Computed values

rhombohedral Al2 Ga1 Lu4 O12 Sc1 (R3), uniaxial [1-100] strain of +2.4% by r²SCAN+rVV10 → V/N 11.5 A^3/atom
monoclinic F6 Sn1 Zn1 (Pm) by PBE+rVV10L → calculated smallest direct gap 1.788 eV
rhombohedral Bi1 Br1 Zn2 (R-3m) by MACE-MPA-0 (machine-learned potential) (remark: doubtful: it relaxed to a cell whose proportions differ from the given one's by over 8%; without LO-TO splitting) → highest-frequency Γ mode without LO–TO splitting 129 cm-1
tetragonal Ag4 Ba1 N2 (I4_1/amd) by SCAN → electronic density of states near the Fermi level (within about 0.4 eV) 0.124 states/eV per atom
HfSiC2 (R3m) by PBE (remark: without LO-TO splitting) → highest-frequency Γ mode without LO–TO splitting 765 cm-1
tetragonal ordered Mg0.75Zn0.25O (P4/mmm), uniaxial [001] strain of -1.2% by rigid-ion Morse (force field) → energy relative to the unstrained structure 1.108 meV per atom, uniaxial stress (+ tensile, − compressive) -3.189 GPa
SnSi5C6 (P31m) by PET-OMAD-S+D3(BJ) (machine-learned potential) (remark: without LO-TO splitting) → highest-frequency Γ mode without LO–TO splitting 878 cm-1
cubic F3 Sb1 (Fm-3m) by LDA → V/N 10.7 A^3/atom; vs expt.: F3 Sb1 (Ama2): volume = 16.76 Å³/atom (diffraction)
GeSiN2O (P21), -2% biaxial strain in the (100) plane by LDA → energy relative to the unstrained structure 7.214 meV per atom, average in-plane stress (tensile positive) -4.501 GPa
tetragonal Al2 Ba1 O6 Ti1 (P4/mmm) by PBE → ρ 5.240 g/cm^3, mean NN distance 2.002 Å, a-axis length 3.769 Å, c 7.478 Å, average of the 12 shortest interatomic distances from the Ti site 2.522 Å
21R-SiC (R3m) by LAK → calculated band-gap energy 2.67 eV; vs expt.: band gap = 2.86 eV (21R, exciton energy gap, at 4.2 or 6 K)
monoclinic ordered InGa0.5Al0.5Se3 (Cm) by r2SCAN → calculated band-gap energy 1.04 eV